First-principles data

As measured, Be13Zr (Fm-3c) has a density of 2.72 g/cm³ (cubic, theoretical density). r²SCAN gives Be$_{13}$Zr (Fm-3c) a ρ$_{calc}$ of 2.77 g/cm3, a formation energy ΔE$_{cp}$ relative to the most competing phases of -31 meV per atom, a crystal binding energy relative to isolated atoms of 4.15 eV/atom and a total DOS at the Fermi energy of 0.19 per eV per atom.
Experiment gives AuLu (CsCl type, Pm-3m) a band gap of 0 eV (a metal, no gap). r²SCAN predicts that AuLu (Cmcm) has a calculated electronic band gap of 0.00 eV.
In experiments on LaOS (Cmce), the volume is 19.43 Å³/atom (diffraction). r²SCAN gives LaOS (C2/m) a cell volume per atom of 20.7 Å3/atom.
r2SCAN+rVV10 predicts that copper monosulfide (R-3m) has a magnetic moment of 0.00 μB/atom.
r2SCAN, of the electrons alone, at long wavelengths predicts that KTaP$_{2}$O$_{8}$ (C2/m) has an optical anisotropy Δn of 0.106 and an index of refraction (n) of 1.700.
r²SCAN predicts that half-Heusler RuTaSb has a magnetic moment of 0.00 μB/atom.
r²SCAN gives AlGa$_{2}$Zr (I4/mmm) an electrical resistivity at 300 K of 12.1 μΩ cm.
HSE06 gives Rb$_{2}$TeI$_{2}$Cl$_{4}$ (I4/mmm) a calculated electronic band gap of 2.11 eV.
r2SCAN+rVV10 predicts that Ca2BeAs2 (P-6m2) has a formation enthalpy of -0.94 eV/atom.
linear response in r2SCAN gives Ga$_{2}$BeMo (I4/mmm) a λ$_{e}$-ph of 0.05.
PBEsol predicts that NaMo6Se8 (R-3) has a ρ$_{calc}$ of 6.73 g/cm3 and a total DOS at the Fermi energy of 0.62 per eV per atom.
r²SCAN gives Tl4TiO4 (I41/a) a DOS effective mass of electrons m$_{de}$ of 1.01 m₀, a smallest principal value of the conduction-band effective mass tensor of 0.71 m₀, a largest principal value of the conduction-band effective mass tensor of 0.71 m₀, an energy separation to the next conduction band at the CBM of 0.30 eV, a valence-band DOS effective mass of 6.66 m₀ and a hole effective mass in the lightest direction of 0.93 m₀.
rev-vdW-DF2 predicts that PdMgK$_{2}$F$_{6}$ (I4/mmm) (non-spin-polarized) has a ρ$_{calc}$ of 3.57 g/cm3.
r2SCAN+rVV10 predicts that Sn$_{4}$Ca$_{3}$Te$_{7}$ (R3) has a magnetic moment of 0.00 μB/atom.
r2SCAN+rVV10 predicts that SnSr$_{3}$Se$_{4}$ (R3m) has an electron effective mass m* of 0.28 m₀.
r2SCAN+rVV10 predicts that RbSbS$_{2}$ (C2/c) has a frequency of the lowest-lying optic mode at the zone centre of 38 cm^-1 and a frequency of the highest optical mode at the Γ point (LO–TO splitting included) of 348 cm^-1.